Simulation summary

Q: What does SCAN+rVV10 give for Co$_4$PdPt [P3m1, #156]?
A: The density of states within about 0.2 eV of the Fermi energy is 0.730 states/eV per atom, the spin polarisation near the Fermi level is -60.48 % and the maximum local spin moment is 2.000 Bohr magnetons.

Task: estimate the r2SCAN result for B$_2$Ta$_3$ [P4/mbm, #127].
Answer: cell volume per atom 12.6 A^3/atom

Task: estimate the r2SCAN result for Pb2SiGe2 [Cm] (remark: doubtful: the k-mesh, or the interpolation on it, may be too coarse).
Answer: density of states within about 0.2 eV of the Fermi energy 0.143 states/eV per atom

Task: estimate the HSE06+D3 result for CH$_4$N$_2$Se [Pmc2$_1$, #26].
Answer: cell parameter a 8.742 Å, unit cell dimension b 5.698 Å, theoretical density 2.123 g/cc, average nearest-neighbor distance 1.160 Å, distance from selenium to the closest atom in its first coordination shell 1.866 Å and longest Se bond length in the first coordination shell 1.868 Å

Q: What does r2SCAN give for Ba$_5$O$_{14}$V$_5$ [P-3m1, #164] (+1.5% isotropic strain within the (0001) plane)?
A: The cell volume per atom is 14.8 A^3/atom.

Task: estimate the r2SCAN result for CaHgSn [P6$_3$/mmc, #194] (constrained to the CaZnSn lattice).
Answer: calculated electronic band gap 0.00 eV

Q: What does GW (G₀W₀@PBEsol) give for C$_{14}$H$_{14}$I$_2$N$_2$OZn [P-1, #2]?
A: The calculated electronic band gap is 3.87 eV.

Task: estimate the HSE06 result for ordered Hf$_{0.5}$Zr$_{0.5}$O$_2$ [Cmmm, #65].
Answer: cell volume per atom 12.6 A^3/atom

Task: estimate the PET-OMat-S (machine-learned potential) result for SbV$_2$ [I4/mmm, #139].
Answer: cell volume per atom 15.9 A^3/atom

Q: What does r2SCAN give for monoclinic AgCNS (-1.5% isotropic strain within the (100) plane)?
A: The cell volume per atom is 17.7 A^3/atom.
As measured, unstrained AgCNS (C2/c) has a volume of 18.00 Å³/atom (293 K, diffraction).

Task: estimate the r2SCAN+SOC result for GeSiY [P6$_3$/mmc, #194].
Answer: E$_f$ -0.52 eV per atom

Task: estimate the PBEsol result for Hg$_2$PbS$_3$ [P-3m1, #164].
Answer: cell volume per atom 21.9 A^3/atom

Task: estimate the r2SCAN result for C$_2$GaNb$_4$P [P-6m2, #187] (at p = 1.5 GPa).
Answer: volume change -0.738 %

Q: What does BEEF-vdW give for CGa$_2$Mn$_2$Y$_2$ [C2/m, #12]?
A: The density of states within about 0.2 eV of the Fermi energy is 0.815 states/eV per atom and the spin polarisation near the Fermi level is -21.51 %.

Q: What does HSE06 give for BBrO$_3$Pb$_2$ [P321, #150]?
A: The calculated electronic band gap is 4.31 eV.
When BBrO3Pb2 (P321) is measured, the band gap is 3.33 eV (UV absorption edge).

Task: estimate the PBEsol result for MnFe2Si [Fm-3m] (+2% biaxial strain in the (001) plane).
Answer: density of states within about 0.2 eV of the Fermi energy 0.837 states/eV per atom, ⟨v$_F$⟩ 1.445 10⁵ m/s, spin polarisation near the Fermi level 94.88 %, maximum local spin moment 2.387 Bohr magnetons, E$_{MCA}$ (positive: easy axis, negative: easy plane) -0.002 meV per atom and MAE density (easy axis if positive) -0.025 MJ/m³

Task: estimate the PBEsol result for AlCo$_8$Ga$_4$Mn$_3$ [Pm-3m, #221].
Answer: cell parameter a 5.642 Å, theoretical density 8.713 g/cc and average nearest-neighbor distance 2.436 Å

Q: What does PBEsol give for Co$_2$In$_2$Pd$_3$ [C2/m, #12]?
A: The cell parameter a is 8.479 Å, the unit cell dimension b is 4.076 Å, the c-axis lattice parameter is 6.110 Å, the theoretical density is 10.63 g/cc, the average nearest-neighbor distance is 2.538 Å and the cell angle beta (conventional cell) is 99.45 deg.

Q: What does GW (G₀W₀@r2SCAN) give for Cl$_3$Sc [P2$_1$/c, #14] (at p = 8 GPa)?
A: The calculated direct gap E$_g$,dir is 5.106 eV.

Q: What does PET-OMAD-S+D3(BJ) (machine-learned potential) give for C$_8$H$_4$N$_2$S$_2$ [P2$_1$/c, #14] (at p = 6 GPa)?
A: The cell volume per atom is 8.9 A^3/atom.
Experiment gives C8H4N2S2 (P21/c) at ambient pressure a volume of 11.69 Å³/atom (153 K, diffraction).

Task: estimate the WC result for AuCu$_2$Mg [I-4m2, #119].
Answer: density of states within about 0.2 eV of the Fermi energy 0.294 states/eV per atom and ⟨v$_F$⟩ 11.08 10⁵ m/s

Q: What does PBEsol give for CKNO [R3m, #160]?
A: The lowest zone-center optical phonon frequency (negative if imaginary) is 112.8 1/cm, the ⟨ε$_∞$⟩ is 2.074, the isotropically averaged refractive index n(λ → ∞) is 1.440 and the optical birefringence (extraordinary minus ordinary) is 0.229.

Task: estimate the MS0 result for Li$_2$RaSe$_4$Si [I-42m, #121].
Answer: cell volume per atom 26.2 A^3/atom

Q: What does r2SCAN give for ordered Ba$_{0.5}$Ca$_{0.5}$Al$_2$Se$_2$Te$_2$ [C222, #21] (uniaxial strain ∥ [010]: -0.75%)?
A: The cell volume per atom is 31.0 A^3/atom.

Q: What does r2SCAN-L give for MnPd$_6$Ta [P4/mmm, #123]?
A: The density of states within about 0.2 eV of the Fermi energy is 0.273 states/eV per atom, the spin polarisation near the Fermi level is 27.80 % and the maximum local spin moment is 4.103 Bohr magnetons.

Q: What does PET-OMAD-S (machine-learned potential) give for Al$_3$In$_3$N$_3$P$_2$Sb [Pmm2, #25] (remark: without LO-TO splitting)?
A: The highest Γ-point phonon frequency is 569 1/cm.

Q: What does LDA give for NbS$_2$Se$_2$Te$_2$W$_2$ [P3m1, #156] (remark: doubtful: it includes the strain energy of another functional's geometry)?
A: The E$_f$ is -0.62 eV per atom.

Q: What does HSE06+D3 give for C38H52N2Te2 [P-1]?
A: The calculated electronic band gap is 2.23 eV.

Task: estimate the r2SCAN result for Al$_2$CoZn [Cmcm, #63].
Answer: net spin moment 0.11 Bohr magnetons per atom

Q: What does LDA give for Bi$_2$Hf$_6$Hg [P-62m, #189] (constrained to the Hf$_6$ZnBi$_2$ lattice)?
A: The density of states within about 0.2 eV of the Fermi energy is 0.549 states/eV per atom.

Q: What does BEEF-vdW give for AsPtTb [F-43m, #216] (remark: without LO-TO splitting)?
A: The highest Γ-point phonon frequency is 144 1/cm.

Task: estimate the PBEsol+SOC result for GaGePt$_6$ [I-42m, #121] (-0.8% isotropic strain within the (001) plane).
Answer: density of states within about 0.2 eV of the Fermi energy 0.597 states/eV per atom